Calculated properties

Within LDA, InGaS3 (space group R32) is found to have a volume of 19.5 Å³ per atom.
Within LDA, the Fe2CoNiB2(110) surface (space group Fmm2) (5.3 Å film) is found to have a ⟨dNN⟩ of 2.019 angstrom, a vertical distance between the film's topmost and bottommost nuclei of 4.510 angstrom and a shortest interatomic distance of 1.955 angstrom.
The point defect Cr_Ni in rutile NiF2 (1 in 8) was studied in PBEsol (remark: not the ground state), where its lattice parameter a equals 4.640 angstrom, its c-axis length equals 3.084 angstrom, its doped-site bond distance d_avg, averaged over the 6 nearest neighbours equals 1.927 angstrom and its lattice volume change on a per-atom basis equals 1.254 %.
Within PBEsol, FeNiB2 (space group C2/m) is found to have a lattice parameter a of 7.253 angstrom, a unit-cell edge length b of 2.821 angstrom and a c-axis length of 6.052 angstrom.
Within PBE, the NaIn2(10-11) surface (space group P6/mmm) (13.8 Å film) is found to have an electronic density of states near the Fermi level (within about 0.2 eV) of 0.453 states/eV per atom.
RbFeMo2O8 (space group P-3m1) was studied in LDA, where its largest atomic spin magnetic moment equals 0.885 μ_B. Measurements on RbFeMo2O8 (P-3) find an ordered moment of 3.9 μB (for Fe, 2 K, neutron diffraction).
Within LDA, GeCrTe3 (space group R-3) is found to have a largest atomic spin magnetic moment of 3.013 μ_B. As measured, GeCrTe3 (R-3) has an ordered moment of 3 μB (layered van der Waals crystal, ferromagnetic, single crystal, for Cr, 10 K, magnetization).
The point defect Va_Ta^{0} in TaSnS2 (space group P63/mmc) (32-atom cell, from the pure elements) was studied in PBE, where its formation energy E_f equals 4.46 eV.
Within revPBE, a (001) film of ZrNi (about 8 Å thick, with Pt for the outermost Ni) is found to have an electronic density of states near the Fermi level (within about 0.2 eV) of 0.906 states/eV per atom.
P substituting for As in PdAs2 (space group Pa-3) (1 in 16) was studied in PET-OMAD-S (machine-learned potential), where its energy of substitution equals -0.08 eV.
A free-standing 2D crystal of PtS2 (space group P-3m1) (1 layer) was studied in rev-vdW-DF2, where its E_vac − E_CBM equals 4.68 eV.
the InN(110) surface (space group F-43m) (10.6 Å film) was studied in BLYP, where its specific surface energy equals 1.08 J/m^2.
the YSc(11-20) surface (space group P-6m2) (3.4 Å film) was studied in PBE, where its work function Φ equals 1.94 eV.
the clinopyroxene MgGeO3(001) surface (space group C2/c) (10.2 Å film) was studied in PBE, where its E_vac − E_CBM equals 3.55 eV.
ScGaBiAlO6 (space group R3) was studied in PBE, where its enthalpy of formation equals -2.29 eV/atom.
Within PET-MAD-S 1.6 (machine-learned potential), Rb2CdI2Cl2 (space group I4/mmm) is found to have a bulk modulus K of 17 GPa.